Task: estimate the DFT (PBEsol) result for Al4AsSb3 (Cm, monoclinic) (+1.5% biaxial strain in the (010) plane, other dimensions held).
Answer: average distance from each atom to its closest neighbor 2.596 angstrom, min. Al–1NN distance 2.506 angstrom and distance from aluminum to the furthest atom in its first coordination sphere 2.733 angstrom

Q: What does PBE+D3(BJ) give for WMo2ReS8 (P3m1, trigonal) (+3.6% biaxial strain in the (0001) plane)?
A: The mean density of states in a window of roughly ±0.4 eV centred on E_F is 0.245 states/eV per atom, the spin polarisation near the Fermi level is 14.68 %, the largest atomic spin magnetic moment is 0.350 μB, the E_strain is 26.37 meV/atom and the mean in-plane normal stress in the tension-positive convention is 7.000 GPa.

Q: What does r2SCAN meta-GGA give for TiTa3Mo4 (Cmm2, orthorhombic)?
A: The distance from molybdenum to the furthest atom in its first coordination sphere is 3.239 angstrom.

Task: estimate the rigid-ion Morse (force field) result for BaCaZr2O6 (Imm2, orthorhombic) (-2.25% uniaxial strain along [100], other dimensions held).
Answer: E_strain 6.953 meV/atom and uniaxial stress (+ tensile, − compressive) -7.232 GPa

Q: What does DFT (PBEsol) give for B2 TiRh (Pm-3m) (remark: doubtful: the cell is unstable against strain in DFT)?
A: The elastic stiffness constant C11 is 157.4 GPa, the elastic stiffness constant C12 is 232.9 GPa and the elastic stiffness constant C44 is 64.70 GPa.

Q: What does DFT (PBEsol) give for Ga2SbAs (P3m1, trigonal) (P3m1 order with 38% unlike pairs)?
A: The mass density is 5.454 g/cm^3, the average distance from each atom to its closest neighbor is 2.513 angstrom, the lattice parameter a is 4.154 angstrom and the c-axis lattice parameter is 27.39 angstrom.

Task: estimate the r2SCAN meta-GGA result for W2MoS9 (P-3m1).
Answer: mean density of states in a window of roughly ±0.4 eV centred on E_F 0.605 states/eV per atom

Task: estimate the DFT (PBE) result for HZO (HfZrO4) (Pc, monoclinic).
Answer: cell volume per atom 11.5 Å^3/atom

Task: estimate the PET-OMat-S (machine-learned potential) result for MnP-type platinum silicide (+3% biaxial strain in the (100) plane).
Answer: cell volume per atom 15.7 Å^3/atom
Measurements on unstrained PtSi (Pnma) find a volume of 14.95 Å³/atom (diffraction).

Task: estimate the DFT-LDA result for BiVAs2Br2 (Pmm2, orthorhombic).
Answer: heat of formation -0.38 eV per atom

Q: What does RPBE give for zinc-blende SiGe (F-43m)?
A: The cell volume per atom is 22.6 Å^3/atom.

Q: What does mBJ give for Sn2InTaO6 (P4/mmm, tetragonal)?
A: The harmonic average of the effective mass of holes over crystal directions is 0.666 m0.

Q: What does PBE+D3(BJ) give for Al2AsN (P4/mmm, tetragonal) (-4.5% uniaxial strain along [100], other dimensions held) (remark: without LO-TO splitting)?
A: The highest phonon wavenumber at q = 0 (without LO–TO splitting) is 492 cm⁻¹.

Q: What does WC give for 2H-aluminum phosphide (-3.6% biaxial strain in the (11-20) plane, other dimensions held)?
A: The electron effective mass m* is 0.32 m0.

Q: What does DFT (PBEsol) give for GaInAsSb (P3m1, trigonal)?
A: The cell volume per atom is 28.4 Å^3/atom.

Task: estimate the HSE06@PBE result for AlB5N6 (Amm2, orthorhombic).
Answer: computed VBM–CBM gap 4.66 eV

Q: What does MACE-MPA-0 (machine-learned potential) give for NaLaTi2Se6 (Amm2, orthorhombic) (remark: without LO-TO splitting)?
A: The highest phonon wavenumber at q = 0 (without LO–TO splitting) is 229 cm⁻¹.

Task: estimate the SevenNet-l3i5 (machine-learned potential) result for Sc2Y3AlN6 (P2/m).
Answer: heat of formation -1.59 eV per atom

Q: What does DFT-LDA give for AlB2-type yttrium diboride?
A: The mean density of states in a window of roughly ±0.2 eV centred on E_F is 0.334 states/eV per atom and the mean magnitude of the group velocity on the Fermi surface is 5.896 10⁵ m/s.

Task: estimate the DFT (PBEsol) result for a two-dimensional (2D) nanosheet of InGaSeTe (+2.4% biaxial strain in its plane) (remark: doubtful).
Answer: electron affinity (EA) 4.64 eV

Task: estimate the PET-OMAD-S (machine-learned potential) result for cubic germanium telluride.
Answer: cell volume per atom 25.7 Å^3/atom
As measured, it has a volume of 27.27 Å³/atom (diffraction).

Task: estimate the PET-OMat-S (machine-learned potential) result for YBiSbO4Br (I4/mmm) (+0.75% biaxial strain in the (001) plane).
Answer: E_strain 1.338 meV/atom and mean in-plane normal stress in the tension-positive convention 1.642 GPa

Q: What does DFT (PBEsol) give for indium vanadate (InVO4) (I4_1/amd, tetragonal) (on the lattice of LuVO4)?
A: The average distance from each atom to its closest neighbor is 1.802 angstrom and the In-site bond length averaged over the 8 nearest neighbours is 2.326 angstrom.

Task: estimate the PET-OMAD-S (machine-learned potential) result for InGaAs2N4 (P3m1) (remark: without LO-TO splitting).
Answer: highest phonon wavenumber at q = 0 (without LO–TO splitting) 578 cm⁻¹